Q: What does vdW-DF-cx give for InCo (Pm-3m, no. 221)?
A: The mean atomic volume is 14.6 Å³ per atom.

Q: What does DFT-PBEsol give for Pd3Ba2O5 (Cmmm, no. 65) (at 5 GPa)?
A: The mean atomic volume is 14.8 Å³ per atom.

Task: estimate the SevenNet-l3i5+D3(BJ) (machine-learned potential) result for HfAc2N2S2 (I4/mmm, no. 139) (-1.5% uniaxial strain along [001]).
Answer: mean atomic volume 19.1 Å³ per atom

Q: What does GFN1-xTB (tight binding) give for NbS2 (P-6m2) (at 3 GPa) (remark: doubtful: it relaxed to a cell whose proportions differ from the given one's by over 8%)?
A: The mean atomic volume is 16.5 Å³ per atom.

Task: estimate the DFT-HSE06 result for WMnBa2O6 (I4/mmm, no. 139) (remark: not the ground state).
Answer: mean atomic volume 13.8 Å³ per atom

Q: What does PET-OMAD-S+D3(BJ) (machine-learned potential) give for Cd2Hg3S2Te3 (Cm)?
A: The mean atomic volume is 29.2 Å³ per atom.

Q: What does DFT-r2SCAN give for ordered GaAs0.75Sb0.25 (P-4m2, no. 115)?
A: The mean atomic volume is 24.2 Å³ per atom.

Task: estimate the SevenNet-0 (machine-learned potential) result for BiMg2KRbSb (Amm2, no. 38).
Answer: mean atomic volume 35.6 Å³ per atom

Task: estimate the HSEsol result for ScSb (Pm-3m, no. 221).
Answer: mean atomic volume 23.0 Å³ per atom
In the lab, ScSb (Fm-3m) shows a volume of 24.87 Å³/atom (diffraction).

Q: What does WC give for Sn2Pd3Ag3 (R3m, no. 160)?
A: The mean atomic volume is 17.0 Å³ per atom.

Task: estimate the DFT-PBEsol result for Ga2AlTi6N3 (C2/m, no. 12).
Answer: mean atomic volume 12.8 Å³ per atom

Q: What does r2SCAN+D3(BJ) give for C16H6N4O4 (P21) (at 4.5 GPa)?
A: The mean atomic volume is 8.9 Å³ per atom.
As measured, C16H6N4O4 (P21) at ambient pressure has a volume of 10.83 Å³/atom (100 K, diffraction).

Q: What does PET-OMat-S (machine-learned potential) give for In4NiPd (P4/mmm, no. 123)?
A: The mean atomic volume is 21.4 Å³ per atom.

Q: What does PET-OMat-S (machine-learned potential) give for Pt5Sn2 (P4/mmm)?
A: The mean atomic volume is 18.0 Å³ per atom.

Q: What does MACE-MPA-0+D3(BJ) (machine-learned potential) give for TaNO2F6 (C2/m, no. 12) (at 1 GPa)?
A: The mean atomic volume is 13.9 Å³ per atom.

Q: What does DFT-r2SCAN give for SnGa3Zn4Sr2 (P-4m2, no. 115) (at 2 GPa)?
A: The mean atomic volume is 20.5 Å³ per atom.

Task: estimate the TPSS result for AlAuTeSe (P4mm, no. 99).
Answer: mean atomic volume 22.4 Å³ per atom

Q: What does DFT-r2SCAN give for Al3Pd7 (C2/m, no. 12) (-0.8% biaxial strain in the (010) plane)?
A: The mean atomic volume is 14.3 Å³ per atom.

Q: What does DFT (LDA) give for C5H3I2N (Fmm2, no. 42) (at 1 GPa)?
A: The mean atomic volume is 13.9 Å³ per atom.
In experiments on C5H3I2N (Fmm2) at ambient pressure, the volume is 16.30 Å³/atom (148 K, diffraction).

Task: estimate the DFT-PBEsol result for Ga2AuAgSe4 (Ama2, no. 40).
Answer: mean atomic volume 24.8 Å³ per atom

Task: estimate the rVV10 result for GaYI2Cl2 (P-1, no. 2) (+2% biaxial strain in the (001) plane).
Answer: mean atomic volume 35.9 Å³ per atom

Q: What does DFT-HSE06 give for Zr3C2 (P4/mbm, no. 127)?
A: The mean atomic volume is 13.4 Å³ per atom.

Task: estimate the PET-OMat-S (machine-learned potential) result for RhIrMnV (Pmmm, no. 47) (+3% biaxial strain in the (001) plane).
Answer: mean atomic volume 13.8 Å³ per atom

Task: estimate the PET-MAD-S 1.6 (machine-learned potential) result for Ag4Au4Al (Cm).
Answer: mean atomic volume 17.3 Å³ per atom

Task: estimate the DFT-HSE06 result for Zn3PtBa (Pm-3m, no. 221).
Answer: mean atomic volume 23.8 Å³ per atom

Q: What does CHGNet 0.3.0 (machine-learned potential) give for MoNb3N4 (P-6m2, no. 187)?
A: The mean atomic volume is 10.7 Å³ per atom.

Task: estimate the N12 result for Al2CuNi (Cmme, no. 67).
Answer: mean atomic volume 12.4 Å³ per atom

Task: estimate the DFT-r2SCAN result for FeCoNi6 (Cmcm).
Answer: mean atomic volume 10.7 Å³ per atom

Task: estimate the DFT-r2SCAN result for Nb2Co2SiGe (P-4m2) (-2.4% uniaxial strain along [001]).
Answer: mean atomic volume 14.7 Å³ per atom

Q: What does DFT-HSE06 give for TaLiSe3 (R3c, no. 161)?
A: The mean atomic volume is 21.9 Å³ per atom.

Task: estimate the HSE03 result for TiTaHfCo6Si6 (Fmm2, no. 42).
Answer: mean atomic volume 12.6 Å³ per atom

Q: What does PET-MAD-S 1.6 (machine-learned potential) give for Pt3Al (Pm-3m) (+2% biaxial strain in the (111) plane)?
A: The mean atomic volume is 15.1 Å³ per atom.